DFT results

[PBE0@PBE] Zn2SSe (space group P-4m2), +4.5% biaxial strain in the (001) plane, other dimensions held: computed band gap = 3.05 eV
[DFT-HSE06] marcasite-type RuAs2 (space group Pnnm): computed band gap = 1.08 eV; vs observed: optical gap = 0.8 eV (powder, 295 K, approximate, diffuse reflectance)
[DFT-PBEsol] zinc-blende InP (space group F-43m), -1.5% biaxial strain in the (001) plane: computed band gap = 0.58 eV; vs observed: unstrained InP (F-43m): band gap = 1.42 eV
[GW (G₀W₀@PBEsol)] B1 SrS: computed band gap = 3.96 eV; vs observed: band gap = 4.1 eV (298 K)
[WC] Ruddlesden-Popper Ba2SnO4 (space group I4/mmm), uniaxial strain ε = -0.8% along [001]: computed band gap = 2.79 eV
[GW (G₀W₀@PBE)] gallium aluminum nitride Ga2AlN3 (space group P-3m1): computed band gap = 2.68 eV; vs observed: Ga2AlN3 (alloy, P63mc): band gap = 4.09 eV (film, photoluminescence peak)
[GLLB-SC] MgZnSSe (space group Pmm2), under biaxial strain of +0.8% in the (010) plane: computed band gap = 3.72 eV
[PBE0@PBE] K4IF3 (space group Pm-3m): computed band gap = 6.61 eV
[DFT (LDA)] ordered Si0.5Sn0.5 (space group P-6m2), ε_biax = -2.4% in the (0001) plane, all other strains zero (remark: doubtful: the gap is so narrow that the bands may be crossed or inverted): computed band gap = 0.02 eV
[DFT-PBEsol] beta-cristobalite SiO2 (space group I-42d), at 8 GPa: computed band gap = 6.33 eV; vs observed: SiO2 (phase not stated) at ambient pressure: band gap = 9.0 eV (300 K)
[GW (G₀W₀@PBE)] LiF (space group Fm-3m): computed band gap = 13.53 eV; vs observed: band gap = 13.6 eV (direct)
[B3PW91] GaBP2 (space group P-4m2), under biaxial strain of -1.5% in the (001) plane: computed band gap = 1.27 eV